Computed values

Ge7C (P3m1), (11-20) surface, 5.7 Å film | DFT-PBEsol | work function φ: 4.61 eV
SnGeSeTe(110) surface (P4mm), d_slab = 5.9 Å | DFT-PBE | computed bandgap: 0.86 eV
K2PtC2 (P-3m1), (11-20) surface, 7.8 Å film | HSE06@PBE | computed smallest valence-to-conduction band gap at the same k-point: 1.159 eV
PtAg3Cu4(11-20) surface (R3m), d_slab = 5.4 Å | EAM (force field) | surface energy γ: 1.49 J m⁻²
AlGaNAs (P3m1) | DFT-PBE | N(E) within ~0.4 eV of EF: 0.129 states/eV per atom
Si2GeSn (Cm) | PET-OMat-S (machine-learned potential) | atomic volume: 20.0 Å³/atom
Cd4Zn3HgSe8 (Cm) | DFT-PBE | directional harmonic mean hole mass ⟨1/mh*⟩⁻¹: 0.129 m₀ | mixing energy relative to CdHgSe2 and CdZnSe2 in the Pmn21 structure: 4.227 meV per atom
W2MoO9 (Cmmm) | LAK (remark: doubtful: it includes the strain energy of another functional's geometry) | ΔHf: -2.25 eV/atom
ordered Hf0.5Ti0.5O2 (P2_1) | DFT-PBE | a-axis lattice constant: 5.006 Å | b lattice parameter: 5.061 Å | unit-cell parameter c: 5.189 Å | mass density: 7.438 g/cm3 | average nearest-neighbour interatomic distance: 1.993 Å | angle between the a and c axes of the conventional cell: 99.64 ° [experimental value: Hf0.5Ti0.5O2 (Pbcn): density 7.21 g/cm³]
ordered Hf0.8Zr0.2N (I4/mmm), Sn incorporated on the Hf sublattice (site 2 of 2), 12.5% Sn substitution | DFT (LDA) | N(E) within ~0.4 eV of EF: 0.301 states/eV per atom
CoNiSi2(100) surface (P2_1), d_slab = 8.8 Å | DFT-r2SCAN | surface energy γ: 2.09 J m⁻²
SC16 GaAs (Pa-3), Te substituting for As, 6.25% Te | PW91 | computed E_gap (HOMO-LUMO): 0.000 eV
AlWMo (I4mm) | DFT-r2SCAN | a-axis lattice constant: 3.246 Å | unit-cell parameter c: 8.836 Å | mass density: 10.94 g/cm3 | average nearest-neighbour interatomic distance: 2.687 Å | shortest interatomic distance: 2.647 Å
FeCo2 (P-6m2) | DFT-PBEsol | a-axis lattice constant: 2.442 Å | unit-cell parameter c: 12.02 Å | mass density: 9.290 g/cm3 | average nearest-neighbour interatomic distance: 2.439 Å | shortest interatomic distance: 2.435 Å
HfTi2SnO8 (P3m1) | DFT-PBE | mass density: 2.649 g/cm3 | average nearest-neighbour interatomic distance: 1.844 Å | a-axis lattice constant: 6.137 Å | unit-cell parameter c: 10.01 Å | average distance d_avg from Ti to the 4 nearest atoms: 1.814 Å | average distance d_avg from Sn to the 4 nearest atoms: 1.943 Å
Mg3Ni3As4 (R3m), Li incorporated on the Mg sublattice, 1/9 substitution | DFT-PBE | N(E) within ~0.4 eV of EF: 0.420 states/eV per atom
LiNbO3-type LiTaO3(11-20) surface, d_slab = 5.1 Å | DFT-PBEsol | valence band maximum below the vacuum level: 6.35 eV
Al6PSb4As (Pm) | HSE06@PBE | computed bandgap: 1.18 eV
B2 TaMo, Nb incorporated on the Ta sublattice, 1/16 substitution | DFT-PBEsol | substitution energy: 0.13 eV
cuprite-type Ag2O (Pn-3m), (111) surface, 8.0 Å film | HSE06+D3(BJ)-ATM | EA: 3.87 eV
CsBSe3 (P2_1/c) | DFT-PBE | a-axis lattice constant: 7.781 Å | b lattice parameter: 13.07 Å | unit-cell parameter c: 6.287 Å | mass density: 4.088 g/cm3 | average nearest-neighbour interatomic distance: 2.395 Å | angle between the a and c axes of the conventional cell: 104.7 ° [experimental value: a = 7.57, b = 12.791, c = 6.171 Å (X-ray diffraction, on the paper's own axes)]
La3Co4Sn13 (Pm-3n) | DFT (LDA) (remark: doubtful) | N(E) within ~0.4 eV of EF: 0.411 states/eV per atom
pyrite-type CdS2(001) surface, d_slab = 12.6 Å | DFT-PBE | valence band maximum below the vacuum level: 4.96 eV
GaS (R-3m), Zn incorporated on the Ga sublattice, 1/14 substitution | PBE+D3(BJ) | a-axis lattice constant: 3.637 Å | unit-cell parameter c: 22.63 Å | average bond length at the dopant site (4 nearest neighbors): 2.365 Å | change in average atomic volume: -1.007 %